Calculated properties

According to optPBE-vdW, Na$_2$Mg$_2$SbBi (P4mm) has a calculated smallest direct gap of 0.657 eV.

At the AM05 level, Sc$_3$Ni$_6$ZnIn$_2$ (Immm) (remark: doubtful: it includes the strain energy of another functional's geometry) shows an E$_f$ of -0.4 eV/atom.

According to DFT (r2SCAN), MgMo$_2$O$_4$ (Fd$\bar{3}$m) (remark: without LO-TO splitting) has a highest optical phonon frequency at Γ of 748 cm^-1.

At the DFT (PBEsol) level, Y$_2$LiSb$_4$ (P$\bar{4}$m2) shows a cell volume per atom of 25 Å^3/atom.

At the PET-OMat-S (machine-learned potential) level, Y$_2$AlSi$_3$ (Imm2) shows a frequency of the lowest Γ-point optical mode (negative values denote imaginary frequencies) of 88.31 cm^-1.

According to DFT (r2SCAN), Mg$_2$ScNbO$_6$ (R3) has a cell volume per atom of 11 Å^3/atom.

At the DFT (PBEsol) level, YZn$_3$Sb$_3$ (P6$_3$/mmc) shows a frequency of the lowest Γ-point optical mode (negative values denote imaginary frequencies) of -47.45 cm^-1.

At the DFT (PBEsol) level, MgPd2Ga (Fm-3m) (remark: without LO-TO splitting) shows a highest optical phonon frequency at Γ of 289 cm^-1.

According to DFT (PBEsol), BaSnN (P4$_2$/mmc) has a DOS near E$_F$ (about ±0.2 eV) of 0.532 states/eV per atom, an arithmetic mean of the Voigt and Reuss shear moduli of 35.05 GPa, a Young's modulus (Voigt–Reuss–Hill average) of 86.94 GPa, a c$_{11}$ of 125.6 GPa, a c$_{12}$ of 49.48 GPa and a c$_{13}$ of 34.71 GPa.

At the HSE06+D3 level, N (P6$_3$/mmc) shows a calculated band gap of 9.2 eV. Measurements on N2 (Pa-3) find an optical gap of 8.5 eV (film, 6 K, VUV absorption).

At the mBEEF level, LiCo$_2$Si (Fm$\bar{3}$m) shows an E$_f$ of -0.4 eV/atom.

At the LAK level, ZnInAsSe (R3m) shows a calculated band gap of 0.8 eV.